Calculated properties

NdNi2Ge2 (I4/mmm, tetragonal), (103) slab, spin-restricted by r²SCAN -> surface energy 1.18 J m⁻²
lead bismuth niobate (Cmc2_1, orthorhombic) by r²SCAN -> mean atomic volume 14.1 A^3/atom [expt.: volume 13.76 Å³/atom (diffraction)]